DFT results

dinickel germanide (Ni2Ge) (Pnma) by PET-OMat-S (machine-learned potential) -> average volume per atom 11.9 Å3/atom
PtPdSi (P31m), neutral Si vacancy (next to 6 Pd and 3 Pt), 27-atom cell, from the pure elements by GGA-PBE -> energy of formation 2.77 eV
ZrSnS2Se2 (P2/m), sheet, 1 layer by optB86b-vdW (remark: doubtful: it includes the strain energy of another functional's geometry) -> formation energy from the elements -0.86 eV/atom
MgZnHF3 (Cmcm) by GGA-PBEsol -> bulk modulus B 87 GPa
RhAl3 (110) (P4/mmm), film thickness 4.0 Å by r²SCAN (remark: doubtful: it includes the strain energy of another functional's geometry) -> γ_surf 1.60 J m⁻²
thortveitite-type lutetium pyrosilicate (110), film thickness 5.3 Å by GGA-PBE -> calculated bandgap energy 3.59 eV [experimental value: bulk Lu2Si2O7 (C2/m): optical gap = 7.15 eV (10 K, exciton peak in synchrotron VUV luminescence excitation)]
Mg3H4O5 (P-3m1), neutral H vacancy (site 1 of 2), supercell size: 48 atoms, reference: pure elements by PBEsol+D3 (remark: doubtful: it includes the strain energy of another functional's geometry) -> energy of formation 3.13 eV
ilmenite-type magnesium metasilicate, Bi at the Mg position, 1 out of 8 by GGA-PBEsol -> unit-cell parameter a 4.822 Å, c 13.85 Å, average distance from the impurity site to the 6 nearest atoms 2.442 Å, per-atom volume change ΔV/V_0 5.226 %
PdNiBi2 (P-3m1) by MACE-MPA-0 (machine-learned potential) -> average volume per atom 21.4 Å3/atom
HfVN2 (11-20) (P-6m2), film thickness 8.9 Å by PET-OMat-S (machine-learned potential) -> γ_surf 1.34 J m⁻²
InAlO3 (R32), Cd at the Al position, Cd doping level: 25% by GGA-PBE -> unit-cell parameter a 5.312 Å, c 14.14 Å, average distance from the impurity site to the 6 nearest atoms 2.298 Å, per-atom volume change ΔV/V_0 5.891 %
TaNbW2S8 (Imm2), neutral S vacancy (site 2 of 4), 24-atom cell by r²SCAN -> mean density of states in a window of roughly ±0.4 eV centred on E_F 0.225 states/eV per atom
FeAsCl (Pmn2_1), neutral Fe on the As site, calculated in a cell of 24 atoms by GGA-PBEsol -> mean outward NN displacement Δr around the defect -0.046 Å, max. displacement of host atoms 0.090 Å
SnGe2N4 (Imma), neutral N vacancy (next to 3 Ge and 1 Sn), supercell size: 28 atoms, reference: pure elements by MACE-MPA-0 (machine-learned potential) -> energy of formation 1.32 eV
Lu2Si3N4O3 (100) (P-42_1m), film thickness 7.6 Å by GGA-PBE -> electron affinity χ 3.23 eV
CdMnCl4 (C2/m), nanosheet, number of layers: 2 by LDA -> maximum site-projected spin moment 4.350 μB